| Crystal | Symmetry | Case | Functional | Remark | Theoretical band gap [eV] | observed |
|---|---|---|---|---|---|---|
| YGe2 | P6/mmm, #191 | - | DFT-HSE06 | - | 0.0 | YGe2 (Cc (tetragonal), I41/amd): band gap 0 eV (a metal, no gap) |
| Al5AgCu4 | P4/mmm, #123 | - | HSE03 | - | 0.0 | - |
| InAg2O4 | I41/a, #88 | - | DFT-HSE06 | - | 0.0 | - |
| Cu3Pd | R-3m, #166 | - | DFT-PBEsol | - | 0.0 | Cu3Pd (Fm-3m): band gap 0 eV (a metal, no gap) |
| rhenium selenide sulfide | P2/m, #10 | - | DFT-r2SCAN | - | 0.0 | ReSeS (alloy, P-1): optical gap 1.39 eV (exciton peak in optical absorption) |
| Mo4SSe7 | P3m1, #156 | - | DFT (LDA) | - | 0.0 | - |
| wolframite-type nickel(II) molybdate | - | +2.4% axial strain along [100] at fixed cross-section | DFT-HSE06 | not the ground state | 3.2 | unstrained NiMoO4 (P2/c): band gap 1.7 eV (polycrystal, 295 K, optical reflectance edge) |
| Ru3W5 | Cmmm, #65 | - | optB88-vdW | - | 0.0 | - |
| ZnCu2SiS2Se2 | Fmm2, #42 | - | DFT-PBEsol | - | 0.8 | - |
| AlCuIr2 | P4mm, #99 | using the Ag2CuAl cell parameters | HSE03 | - | 0.0 | - |
| GaIn2AsSb2 | P-4m2, #115 | at 4 GPa | HISS | - | 0.9 | - |
| Sc2Br4ICl | Cm | - | DD-r2SCANH | - | 5.0 | - |
| CdMgS2 | Pmn21 | +1.2% uniaxial strain along [001] | DFT-HSE06 | - | 3.0 | - |
| Cd5Se3Te2 | Imm2, #44 | - | r2SCAN+D3(BJ) | - | 0.9 | CdSe0.6Te0.4 (hexagonal, P63mc): band gap 1.55 eV (film, optical absorption) |
| T′-phase lanthanum copper oxide | - | -1.5% biaxial strain parallel to (100) | HISS | - | 0.0 | - |
| Co2FeLa | C2/m, #12 | - | HSE12 | - | 0.0 | - |
| Zn2Hg2MgSe5 | Imm2, #44 | - | DFT-HSE06 | - | 1.1 | - |
| Bi4O7 | P-1, #2 | +2% biaxial strain parallel to (001) | GW (G0W0@r2SCAN) | - | 2.3 | unstrained Bi4O7 (P-1): band gap 1.89 eV (optical gap quoted from earlier work) |
| zinc silicon nitride | R3m, #160 | at 3 GPa | CAM-B3LYP | - | 5.5 | - |
| stannite-type copper zinc tin sulphide | - | +0.75% axial strain in the [100] direction | DFT-HSE06 | - | 1.2 | - |
| γ-TeO2 | P212121 | -3.6% uniaxial strain along [100] | revPBE0 | - | 5.0 | unstrained TeO2 (P41212): optical gap 3.5 eV |
| BiMgS2Br | C2/m, #12 | - | r2SCANh | - | 3.1 | - |
| MgZn2O3 | I-4m2 | -2.25% biaxial strain in the (110) plane | HSE12s | - | 3.6 | MgZn2O3 (alloy, P63mc): band gap 3.99 eV (film, optical transmission) |
| AuNa4IBrCl | P2/m, #10 | +1.6% axial strain in the [001] direction | PBE0 | - | 3.5 | - |
| Ni2CuAl3 | Imma, #74 | - | HISS | - | 0.0 | - |
| Ge2SiC | Pmm2, #25 | +3% biaxial strain parallel to (001) | sX-LDA | - | 0.0 | - |
| GaPdLi2 | F-43m, #216 | - | HISS | - | 0.0 | - |
| Au2RbPSe4 | I222, #23 | at 1.5 GPa | evGW0@r2SCAN | - | 2.2 | - |
| BiN2F5 | Immm, #71 | using the SbN2F5 cell parameters | DFT (LDA) | - | 2.6 | - |
| barium hexafluoronickelate(IV) | R-3, #148 | - | HLE17 | - | 2.1 | - |
| β-krypton(II) fluoride | - | - | DFT-r2SCAN | - | 3.2 | - |
| AlZrZn2 | Amm2 | - | DFT-r2SCAN | - | 0.0 | - |